Q: What does GGA-PBEsol give for the (10-10) surface of aluminum nitride (AlN) (13.5 Å thick film)?
A: The CBM depth below vacuum is 3.01 eV.
Measurements on AlN (wurtzite, P63mc) find an electron affinity of 1.9 eV (298 K).

Task: estimate the HSE06@PBE result for a 2D sheet of trigonal Ga2TeSe [P-3m1, #164] (3 monolayers) (remark: doubtful).
Answer: CBM depth below vacuum 3.87 eV

Task: estimate the HSE result for a 2D sheet of ZrSSe.
Answer: CBM depth below vacuum 5.04 eV

Q: What does PBE+D3(BJ) give for a 2D sheet of monoclinic germanium phosphide (GeP) [C2/m, #12] (2 monolayers)?
A: The CBM depth below vacuum is 4.21 eV.

Task: estimate the GGA-PBE result for the (100) surface of tetragonal WO3 [P4/ncc] (8.0 Å film).
Answer: CBM depth below vacuum 6.70 eV
As measured, WO3 (P21/c) has an electron affinity of 6.4 eV.

Q: What does LAK give for the (10-10) surface of 2H-zinc sulphide (10.0 Å thick film)?
A: The CBM depth below vacuum is 3.37 eV.
Experiment gives ZnS (phase not stated) an electron affinity of 3.9 eV (300 K).

Q: What does PBE+U give for the (010) surface of monoclinic zirconium titanate (ZrTiO4) [P21/m, #11] (3.8 Å thick film)?
A: The CBM depth below vacuum is 3.13 eV.

Q: What does GGA-PBEsol give for the (010) surface of sodium sulphate-V (7.3 Å thick film)?
A: The CBM depth below vacuum is 2.03 eV.

Task: estimate the HSE result for the (11-20) surface of BeZnS2 [R3m] (9.0 Å film).
Answer: CBM depth below vacuum 3.17 eV

Task: estimate the LDA result for the (11-20) surface of rhombohedral Ge3Si [R3m, #160] (11.8 Å thick hydrogen-passivated film).
Answer: CBM depth below vacuum 3.66 eV

Q: What does r²SCAN give for a sheet of MoPBr (remark: doubtful)?
A: The CBM depth below vacuum is 3.17 eV.

Task: estimate the GGA-PBEsol result for the (11-20) surface of 2H-SiGe (7.8 Å thick hydrogen-passivated film).
Answer: CBM depth below vacuum 3.15 eV

Task: estimate the GGA-PBEsol result for a 2D sheet of monoclinic PtSnSe4 [P2/m, #10] (thickness 1 layer).
Answer: CBM depth below vacuum 4.70 eV

Task: estimate the GGA-PBEsol result for the (010) surface of orthorhombic calcium chloride [Pnnm, #58] (6.5 Å thick film).
Answer: CBM depth below vacuum 2.43 eV

Q: What does GGA-PBEsol give for the (010) surface of SrCaCd4Sb4 [C2/m] (7.0 Å film)?
A: The CBM depth below vacuum is 3.72 eV.

Task: estimate the PBEsol+D3(BJ) result for the (110) surface of orthorhombic LaSO [Cmce, #64] (13.4 Å thick film).
Answer: CBM depth below vacuum 1.89 eV

Task: estimate the PBE+D3 result for the (11-20) surface of CdZnSeTe [R3m] (8.8 Å film).
Answer: CBM depth below vacuum 3.87 eV

Q: What does r2SCAN+D3(BJ) give for a sheet of Hf4TiSe10 [C2/m] (2 layers)?
A: The CBM depth below vacuum is 5.36 eV.

Q: What does HSE give for a 2D sheet of orthorhombic germanium monoselenide (2 monolayers)?
A: The CBM depth below vacuum is 3.30 eV.
In the lab, GeSe (Pnma) shows an electron affinity of 4.27 eV (ionisation energy less the band gap).

Task: estimate the MS2 result for the (110) surface of tetragonal tin(IV) sulfide (SnS2) [I-42d, #122] (9.7 Å thick film).
Answer: CBM depth below vacuum 4.74 eV
In experiments on SnS2 (P-3m1), the electron affinity is 4.16 eV (single crystal, 300 K, slight surface contamination, possible band bending, XPS and IPES).

Task: estimate the HSE06@PBE result for the (010) surface of monoclinic Ge2SeTe [Cm, #8] (10.1 Å thick film).
Answer: CBM depth below vacuum 3.96 eV

Q: What does HSE06@PBE give for a 2D sheet of monoclinic MoWS2Se2 [Cm, #8] (thickness 1 layer)?
A: The CBM depth below vacuum is 3.58 eV.

Task: estimate the r2SCAN+D3(BJ)-ATM result for the (001) surface of orthorhombic Sc2YN3 [Cmcm, #63] (7.0 Å thick film).
Answer: CBM depth below vacuum 2.67 eV

Q: What does WC give for the (100) surface of orthorhombic Ga2InN3 [Cmc21, #36] (14.9 Å thick film)?
A: The CBM depth below vacuum is 4.78 eV.